Computed values

crystal	space group	system	lab value	theory	atomic volume [Å³/atom]
trigonal CuIr3Ni2	P3m1	-	-	RPBE	13.5
monoclinic ordered Rb0.4K0.6Cl	C2/m	-1.2% biaxial strain in the (010) plane	-	SevenNet-0 (machine-learned potential)	29.5
tetragonal As3Cs5Sr2	I4/mmm	-	-	PET-MAD-S 1.6 (machine-learned potential)	42.1
tetragonal GaPO4 (gallium orthophosphate)	I-4	-	GaPO4 (P3121): volume 12.60 Å³/atom (173 K, diffraction)	MACE-MPA-0 (machine-learned potential)	16.0
rhombohedral CoFeNi2	R-3m	-1.5% biaxial strain in the (0001) plane	-	SevenNet-l3i5 (machine-learned potential)	10.6
monoclinic Cu2HgSiTe4	C2	-	-	LDA	27.1
CoTiAl2	P4/mmm	-	-	PBE	13.9
orthorhombic AlB5N4P2	Amm2	at 4.5 GPa	-	PBE+D3(BJ)	10.4
orthorhombic H2TeO4 (metatelluric acid)	P2_12_12_1	-	-	rev-vdW-DF2	11.3
tetragonal Cu9NiPt2	P4/mmm	-3% biaxial strain in the (110) plane	-	LDA	11.3
Zr3GeO8	Immm	+2% uniaxial strain along [010]	unstrained Zr3GeO8 (I-42m): volume 10.91 Å³/atom (diffraction)	PET-MAD-S 1.6 (machine-learned potential)	12.1
orthorhombic Pb2ScNbO6 (lead scandium niobate)	Amm2	-	-	SevenNet-l3i5+D3(BJ) (machine-learned potential)	14.0